ordered Si0.5Ge0.5 (space group Amm2, No. 38) (-1.2% biaxial strain in the (100) plane) was studied in DFT (PBE), where its lattice constant a equals 3.995 Å, its lattice constant b equals 7.839 Å, its lattice constant c equals 11.08 Å, its density equals 3.855 g/cm³, its mean distance to the nearest neighbour equals 2.387 Å and its shortest distance from Si to its first shell of neighbours equals 2.355 Å.
Si5C3Ge2 (space group R3m, No. 160) (at 2.5 GPa) was studied in DFT (PBEsol), where its lattice constant a equals 3.026 Å, its lattice constant c equals 50.13 Å, its density equals 4.032 g/cm³, its mean distance to the nearest neighbour equals 2.071 Å, its shortest distance from Ge to its first shell of neighbours equals 2.439 Å and its longest distance from Ge to its first shell of neighbours equals 3.026 Å.
Within DFT (PBE), Cu4SbAs (space group P4mm) is found to have a lattice constant a of 3.935 Å, a lattice constant c of 6.038 Å, a density of 8.006 g/cm³, a mean distance to the nearest neighbour of 2.549 Å, a shortest distance from Cu to its first shell of neighbours of 2.534 Å and a longest distance from Cu to its first shell of neighbours of 2.784 Å.
lead zirconium tantalum oxide (Pb2ZrTaO6) (space group P4/mmm, No. 123) (-2.25% biaxial strain in the (001) plane) was studied in r2SCAN meta-GGA, where its lattice constant a equals 5.690 Å, its lattice constant c equals 4.171 Å, its density equals 9.622 g/cm³, its mean distance to the nearest neighbour equals 2.173 Å, its shortest distance from O to its first shell of neighbours equals 1.961 Å and its longest distance from O to its first shell of neighbours equals 2.086 Å.
scandium aluminum oxide (Sc3AlO6) (space group Cm, No. 8) (-1.6% uniaxial strain along [010]) was studied in DFT (PBE), where its lattice constant a equals 11.48 Å, its lattice constant b equals 3.058 Å, its lattice constant c equals 6.771 Å, its density equals 3.739 g/cm³, its mean distance to the nearest neighbour equals 1.982 Å and its shortest distance from O to its first shell of neighbours equals 1.859 Å.
HfZrTi2Se8 (space group Pmm2) (-2% biaxial strain in the (001) plane) was studied in DFT (PBEsol), where its lattice constant a equals 5.067 Å, its lattice constant b equals 5.069 Å, its lattice constant c equals 10.63 Å, its density equals 6.067 g/cm³, its mean distance to the nearest neighbour equals 2.522 Å and its shortest distance from Se to its first shell of neighbours equals 2.491 Å.
Within DFT (PBEsol), barium zirconium titanium oxide (Ba3Zr2TiO9) (space group P4/mmm, No. 123) is found to have a lattice constant a of 4.128 Å, a lattice constant c of 12.30 Å, a density of 6.232 g/cm³ and a mean distance to the nearest neighbour of 2.197 Å.
Within r²SCAN+D3(BJ), Sn3S2Se4 (space group P3m1) (+1.5% uniaxial strain along [1-100]) is found to have a lattice constant a of 3.810 Å, a lattice constant c of 18.29 Å, a density of 5.364 g/cm³, a mean distance to the nearest neighbour of 2.654 Å, a shortest distance from Sn to its first shell of neighbours of 2.604 Å and a longest distance from Sn to its first shell of neighbours of 2.718 Å.
Within DFT (PBE), the Fe-Co-Pt compound Fe4Co3Pt (space group Cmmm, No. 65) (-1% uniaxial strain along [010]) is found to have a lattice constant a of 5.890 Å, a lattice constant b of 11.49 Å, a lattice constant c of 2.872 Å, a density of 10.17 g/cm³, a mean distance to the nearest neighbour of 2.473 Å and a shortest distance from Co to its first shell of neighbours of 2.445 Å.
Ta2TiC3 (space group P-3m1) (-2.25% biaxial strain in the (11-20) plane) was studied in DFT (PBE), where its lattice constant a equals 3.099 Å, its lattice constant c equals 7.488 Å, its density equals 11.68 g/cm³, its mean distance to the nearest neighbour equals 2.160 Å, its shortest distance from C to its first shell of neighbours equals 2.142 Å and its longest distance from C to its first shell of neighbours equals 2.228 Å.
H4ScNF4 (space group I4/mcm, No. 140) (at 6 GPa) was studied in r²SCAN+D3(BJ) (remark: doubtful), where its lattice constant a equals 5.301 Å, its lattice constant c equals 12.74 Å and its change in volume equals -9.728 %.
Ba2CoAlO5 (space group Imma) was studied in PBE+U, where its lattice constant a equals 5.752 Å, its lattice constant b equals 15.26 Å and its lattice constant c equals 5.757 Å.
Li2TaPO6 (space group P4/m) was studied in DFT (PBE), where its lattice constant a equals 5.023 Å, its lattice constant c equals 3.848 Å, its density equals 5.503 g/cm³, its mean distance to the nearest neighbour equals 1.887 Å, its shortest distance from Li to its first shell of neighbours equals 2.361 Å and its longest distance from Li to its first shell of neighbours equals 2.512 Å.
strontium scandium tin silicide (SrScSn2Si2) (space group Amm2, No. 38) (-1% biaxial strain in the (001) plane) was studied in DFT (PBEsol), where its lattice constant a equals 6.310 Å, its lattice constant b equals 4.166 Å, its lattice constant c equals 10.27 Å, its density equals 5.241 g/cm³, its mean distance to the nearest neighbour equals 2.865 Å and its shortest distance from Sn to its first shell of neighbours equals 2.824 Å.
ordered W0.375Mo0.625N (space group P-3m1, No. 164) was studied in r2SCAN meta-GGA, where its lattice constant a equals 2.849 Å, its lattice constant c equals 22.98 Å, its density equals 11.76 g/cm³, its mean distance to the nearest neighbour equals 2.156 Å, its shortest distance from W to its first shell of neighbours equals 2.125 Å and its longest distance from W to its first shell of neighbours equals 2.243 Å.
Within DFT (PBE), a nanosheet of hafnium zirconium tin sulfide (HfZrSn4S12) (+2% uniaxial strain along a shortest lattice vector) is found to have a lattice constant a of 7.508 Å, a lattice constant b of 9.772 Å, a mean distance to the nearest neighbour of 2.591 Å, a height between the outermost atoms of 2.950 Å, a shortest distance from Hf to its first shell of neighbours of 2.574 Å and a longest distance from Hf to its first shell of neighbours of 2.591 Å.
NbAsI (space group P3m1, No. 156) was studied in PBE+D3(BJ), where its lattice constant a equals 3.563 Å, its lattice constant c equals 6.253 Å, its density equals 7.119 g/cm³ and its mean distance to the nearest neighbour equals 2.676 Å.
Within DFT (PBEsol), Zr6NbN7 (space group R-3m) is found to have a lattice constant a of 3.202 Å, a lattice constant c of 54.78 Å, a density of 7.559 g/cm³, a mean distance to the nearest neighbour of 2.257 Å, a shortest distance from Nb to its first shell of neighbours of 2.223 Å and a longest distance from Nb to its first shell of neighbours of 2.223 Å.
WCrB8 (space group C2/m) (-4.5% biaxial strain in the (100) plane) was studied in DFT (PBE), where its lattice constant a equals 7.632 Å, its lattice constant b equals 2.793 Å, its lattice constant c equals 7.109 Å, its density equals 7.135 g/cm³, its mean distance to the nearest neighbour equals 1.796 Å and its shortest distance from W to its first shell of neighbours equals 2.135 Å.
cesium gadolinium silver telluride (CsGd2Ag3Te5) (space group Cmcm, No. 63) was studied in PBE+U, where its lattice constant a equals 4.615 Å, its lattice constant b equals 16.47 Å and its lattice constant c equals 18.78 Å. When it is measured, a = 4.552, b = 16.255, c = 18.552 Å (293 K, diffraction, on the paper's own axes).
Within DFT (PBE), the Hf-Ta-Mn-Ga compound HfTa2Mn2Ga6 (space group Pmmn, No. 59) is found to have a lattice constant a of 5.275 Å, a lattice constant b of 8.562 Å and a lattice constant c of 7.636 Å.
Within r2SCAN meta-GGA, Ag2PbO2 (space group C2/c) is found to have a lattice constant a of 8.671 Å, a lattice constant b of 8.898 Å, a lattice constant c of 6.089 Å, a density of 8.546 g/cm³, a mean distance to the nearest neighbour of 2.124 Å and a β of the conventional cell of 131.2 °. In experiments on Ag2PbO2 (C2/c), b = 8.704 Å (crystal structure refinement, on the paper's own axes).
Within DFT (PBE), the Ag-Cu-Al compound AgCuAl2 (space group R3m, No. 160) (+2% biaxial strain in the (11-20) plane) is found to have a lattice constant a of 2.917 Å, a lattice constant c of 26.46 Å, a density of 5.870 g/cm³, a mean distance to the nearest neighbour of 2.684 Å, a shortest distance from Cu to its first shell of neighbours of 2.567 Å and a longest distance from Cu to its first shell of neighbours of 2.917 Å.
Bi3SbPO4Cl (space group Cm, No. 8) was studied in DFT (PBE), where its lattice constant a equals 12.68 Å, its lattice constant b equals 3.854 Å, its lattice constant c equals 8.036 Å, its density equals 7.611 g/cm³, its mean distance to the nearest neighbour equals 2.347 Å and its β of the conventional cell equals 102.3 °.